Computed values

r2SCAN run on Al5Si in #65 finished: room-temperature resistivity = 5 μΩ cm
HSE06 run on BaSrMgSb2 in Cmc21 finished: calculated bandgap energy = 1.1 eV
rVV10 run on Tl3TeCl in #12 finished: frequency of the lowest Γ-point optical mode (negative values denote imaginary frequencies) = 14.59 cm⁻¹
PBEsol run on ScY3Ga2N6 in #156 (remark: doubtful) finished: mean high-frequency relative permittivity = 7.222, static refractive index n(0) averaged over directions = 2.687
HSE06 run on Ti5Mo in Cmmm finished: volume per atom = 17 Å3/atom
PBEsol run on Ti3CuRh2 in #123 finished: near-Fermi-level density of states (DOS, window half-width ≈ 0.4 eV) = 1.137 states/eV per atom, highest Γ-point phonon frequency of the simulation cell = 272.1 cm⁻¹
r2SCAN run on NaAsCO in #148 finished: static relative permittivity = 6
PBEsol run on ScAlB4 in #191, 1 + 1 superlattice finished: basal-plane resistivity scaling figure of merit (ρ0λ) = 15.67 10⁻¹⁶ Ω m², c-axis resistivity–mean free path product = 7.916 10⁻¹⁶ Ω m², Poisson's ratio from the Hill-averaged bulk and shear moduli = 0.229, longitudinal sound velocity vl (polycrystalline) = 10.35 km s⁻¹, transverse elastic wave velocity in the polycrystal = 6.135 km s⁻¹, θD from elastic constants = 970.5 K
HSE06 run on FrCsRb2Pt2H4 in #38 finished: highest Γ-point phonon frequency of the simulation cell = 1964 cm⁻¹, ΔE_mix vs. Amm2 Fr3CsPt2H4 and Amm2 CsRb3Pt2H4 = 3.156 meV atom⁻¹
AK13 run on TaIrSi in #216 finished: hole effective mass (harmonic mean over directions) = 0.735 m0
LDA run on ordered Ga0.75Al0.25Sb in #38, +2.4% uniaxial strain along [001] finished: frequency of the lowest Γ-point optical mode (negative values denote imaginary frequencies) = 40.41 cm⁻¹
PBEsol on HSE06 bands + SOC run on antifluorite Na2S in Fm-3m finished: μn (directional avg., T = 300 K) = 88.98 cm²/(V s)
BEEF-vdW run on CoAl2 in Cmcm finished: near-Fermi-level density of states (DOS, window half-width ≈ 0.2 eV) = 0.466 states/eV per atom
optB88-vdW run on TaNi5 in #216 finished: near-Fermi-level density of states (DOS, window half-width ≈ 0.2 eV) = 0.733 states/eV per atom
r2SCAN run on Zn2SnGeN4 in I-4 finished: electron effective mass m* = 0.12 m0
PBEsol run on PtPb3SeTe3 in #160 finished: near-Fermi-level density of states (DOS, window half-width ≈ 0.2 eV) = 0.434 states/eV per atom
PBE0-1/3 run on LiAgPb2Br6 in #146, on the lattice of LiAgPb2Cl6 finished: calculated bandgap energy = 5.1 eV
r2SCAN run on HfNi2Cu in #139 finished: basal-plane resistivity scaling figure of merit (ρ0λ) = 13.97 10⁻¹⁶ Ω m², c-axis resistivity–mean free path product = 10.95 10⁻¹⁶ Ω m²
PBEsol+D3 run on Rb2CaCd2Te4 in #12 finished: hole effective mass (harmonic mean over directions) = 0.463 m0
HSE06 run on NiSe6IBr in #1 (remark: doubtful: it includes the strain energy of another functional's geometry) finished: ΔE_mix vs. P-1 NiSe6Br2 and P-1 NiSe6I2 = 1.796 meV atom⁻¹
HSE06 run on Sr3Al2O6 in #139 finished: calculated bandgap energy = 3.6 eV; vs observed: Sr3Al2O6 (Pa-3): band gap = 6.3 eV
AFQMC run on SnSi2 in C2/m finished: E_coh per atom = 4.240 eV per atom
PET-OMAD-S (machine-learned potential) run on Au3Zn in #139 finished: frequency of the lowest Γ-point optical mode (negative values denote imaginary frequencies) = 60.05 cm⁻¹
r2SCAN run on YMnFeGe2 in #119 finished: volume per atom = 17 Å3/atom
PBEsol run on RbNa2CuSe2 in I4mm finished: enthalpy of formation = -0.8 eV per atom
PBEsol run on GdPd2In in #71 finished: volume per atom = 19 Å3/atom; vs observed: GdPd2In (Fm-3m): volume = 19.27 Å³/atom (diffraction)
HSE06 run on antiperovskite Mn4N in Pm-3m, +1% uniaxial strain along [001] finished: magnetization M = 3.1 μ_B/atom; vs observed: unstrained Mn4N (Pm-3m): saturation moment per atom = 0.2 μB
r2SCAN run on TaRhNi in #194 finished: volume per atom = 14 Å3/atom
PBEsol run on AgAsO3 in R-3 (remark: without LO-TO splitting) finished: highest phonon wavenumber at q = 0 (without LO–TO splitting) = 685 cm⁻¹
PET-OMAD-S (machine-learned potential) run on CsLiSe in #129 (remark: without LO-TO splitting) finished: highest phonon wavenumber at q = 0 (without LO–TO splitting) = 338 cm⁻¹
PBEsol run on V2PtSi2 in Immm finished: frequency of the lowest Γ-point optical mode (negative values denote imaginary frequencies) = 110.4 cm⁻¹
PBEsol run on TiMo2Nb3C3 in #146 finished: room-temperature resistivity = 35 μΩ cm